orthorhombic HoCoO3 / B3LYP (remark: 4f levels left out) / calculated least direct gap 3.38 eV
Nb3Se5Cl7 (P2_1/m), geometry optimized at the r²SCAN+rVV10 level / PBE0 (remark: it relaxed far from the starting structure) / calculated least direct gap 2.76 eV [lab value: band gap 1.49 eV (monoclinic, 300 K)]
demicheleite-(I) (BiSI), geometry optimized at the r²SCAN+rVV10 level / G₀W₀@r2SCAN, plus r2SCAN's shift by spin-orbit coupling / calculated least direct gap 1.93 eV [lab value: smallest direct gap 1.63 eV (room-temperature photoluminescence peak)]
alpha-InCl (P213), on the r2SCAN+rVV10 structure / CAM-B3LYP / calculated least direct gap 5.27 eV
3R-AgInO2 / HSEsol / calculated least direct gap 2.61 eV [lab value: smallest direct gap 3.0 eV (3-layer polytype, powder, diffuse reflectance)]
tetragonal TlInSe2, geometry optimized at the r²SCAN+rVV10 level / HSE06 hybrid DFT / calculated least direct gap 1.10 eV [lab value: smallest direct gap 1.36 eV (TlSe type, single crystal, forbidden direct transition fit, optical absorption)]
NaBrO3 (P213) / rVV10 / calculated least direct gap 4.17 eV
wurtzite InN / HSE06 hybrid DFT / calculated least direct gap 0.72 eV [lab value: band gap 0.7 eV (wurtzite, 298 K, approximate)]
BeAl2O4 (Pnma) / HSE06 hybrid DFT / calculated least direct gap 8.34 eV [lab value: band gap 9.0 eV (single crystal, 300 K, estimate from VUV reflection and luminescence excitation spectra)]
haydeeite (Cu3Mg(OH)6Cl2) / BLYP / calculated least direct gap 0.84 eV
perovskite KMgF3 (Pm-3m) / vdW-DF3-opt2 / calculated least direct gap 7.51 eV
MgTe2O5 (Pbcn) / B3LYP / calculated least direct gap 3.88 eV
NaBaP3O9 (P2_12_12_1) / r2SCAN+rVV10 / calculated least direct gap 6.33 eV
tetragonal BaO2 / BLYP / calculated least direct gap 2.57 eV
Pb2Nb2O3(SeO3)4 (C2/c) / HSE06 hybrid DFT / calculated least direct gap 4.06 eV
BaAl4Se7 (Pc) / vdW-DF2 / calculated least direct gap 2.08 eV